Ca$_{3}$NAs (Pnma); GGA-PBEsol; unit-cell edge length a 6.646 angstrom; lattice constant b 9.442 angstrom; lattice constant c 6.646 angstrom; theoretical density 3.331 g/cm^3; average nearest-neighbor distance 2.508 angstrom; shortest Ca–X distance (X in the first shell) 2.372 angstrom; vs measured: a = 6.72, b = 9.534, c = 6.725 Å (diffraction, on the paper's own axes)
WOTe (P-6m2); r²SCAN; density of states within about 0.2 eV of the Fermi energy 0.234 states/eV per atom
Hf$_{2}$SSe$_{2}$Te, sheet, in the Pt$_{2}$SSe$_{2}$Te lattice; GGA-PBE; density of states within about 0.2 eV of the Fermi energy 0.163 states/eV per atom
W$_{2}$MoReSe$_{8}$ (P3m1), at p = 4 GPa; GFN1-xTB (tight binding); density of states within about 0.4 eV of the Fermi energy 0.284 states/eV per atom
HfZrO4 (P21/c); MACE-MPA-0 (machine-learned potential); relative total energy (P21 phase taken as zero) 32.13 meV atom⁻¹
GdScO$_{3}$ (Pnma); GGA-PBEsol; unit-cell edge length a 5.726 angstrom; lattice constant b 7.909 angstrom; lattice constant c 5.453 angstrom; theoretical density 6.730 g/cm^3; average nearest-neighbor distance 2.119 angstrom; shortest Gd–X distance (X in the first shell) 2.249 angstrom; vs measured: a = 5.745, b = 7.931, c = 5.481 Å (orthorhombic perovskite, Pnma setting, powder X-ray diffraction, on the paper's own axes), density 6.638 g/cm³ (perovskite, from unit-cell volume)
ZrSn3S8 (C2/m); r2SCAN+rVV10; conduction-band effective mass 0.55 m₀
alpha-GaPO4 (P3121), -0.75% biaxial strain in the (0001) plane; HSE06@PBE; calculated E$_{gap}$ 6.3 eV; vs measured: unstrained GaPO4 (P3121): band gap 7.1 eV
Cd7Sn (P4/mmm); PW91; density of states within about 0.2 eV of the Fermi energy 0.379 states/eV per atom
YSc$_{2}$Al$_{2}$N$_{5}$ (R3m), +1.5% biaxial strain parallel to (10$\bar{1}$0); r²SCAN; calculated minimum direct energy gap 1.476 eV
AuIn (Cmmm), at p = 3 GPa; GGA-PBE; unit-cell edge length a 5.289 angstrom; lattice constant b 5.289 angstrom; lattice constant c 2.932 angstrom; theoretical density 12.62 g/cm^3; average nearest-neighbor distance 2.932 angstrom; shortest Au–X distance (X in the first shell) 2.932 angstrom
B2 CoFe, at p = 3 GPa; MEAM (force field); cell volume per atom 12 A^3/atom; vs measured: CoFe (Pm-3m) at ambient pressure: volume 11.66 Å³/atom (diffraction)
CdCl$_{2}$ (R$\bar{3}$m), [0001], [1$\bar{1}$00] shear strain component = +3%; PBE+D3(BJ); calculated minimum direct energy gap 3.615 eV; vs measured: unstrained CdCl2 (R-3m): band gap 6.4 eV (single crystal, near-normal-incidence reflectance)
La2CH2 (I-4m2); PET-OMAD-S (machine-learned potential) (remark: without LO-TO splitting); ω$_{max}$(Γ) 1237 cm-1
WRe$_{3}$S$_{3}$Se$_{5}$ (Pm); vdW-DF; density of states within about 0.4 eV of the Fermi energy 0.442 states/eV per atom
CsLiCuF4 (P4/mmm); HSEsol; net magnetic moment μ 0.1 μB/atom
Ba2ZrPbO6 (P4/mmm); GGA-PBEsol (remark: without LO-TO splitting); ω$_{max}$(Γ) 694 cm-1
Ta$_{5}$V$_{2}$C$_{6}$Si (R3m); r²SCAN; unit-cell edge length a 3.106 angstrom; lattice constant c 57.31 angstrom; theoretical density 11.51 g/cm^3; average nearest-neighbor distance 2.194 angstrom; shortest Si–X distance (X in the first shell) 2.750 angstrom; longest Si bond length in the first coordination shell 3.106 angstrom
HfSiN2 (P4/mmm); PET-OMat-S (machine-learned potential); C$_{44}$ 23.15 GPa; ν$_{VRH}$ 0.347
In3Au3GaSb (R3m); GGA-PBEsol (remark: doubtful: it relaxed to a cell whose proportions differ from the given one's by over 8%); cell volume per atom 23 A^3/atom
InGa4P5 (Imm2), +4.5% uniaxial strain along [100]; TASK (remark: doubtful); conduction-band effective mass 0.41 m₀
spinel Ge$_{3}$N$_{4}$; r²SCAN; cell volume per atom 10 A^3/atom
Nb$_{2}$CN (R$\bar{3}$m), +1% biaxial strain parallel to (10$\bar{1}$0); SevenNet-0 (machine-learned potential); cell volume per atom 11 A^3/atom
Hf$_{4}$NbN$_{5}$ (I4/mmm); RPBE; density of states within about 0.2 eV of the Fermi energy 0.331 states/eV per atom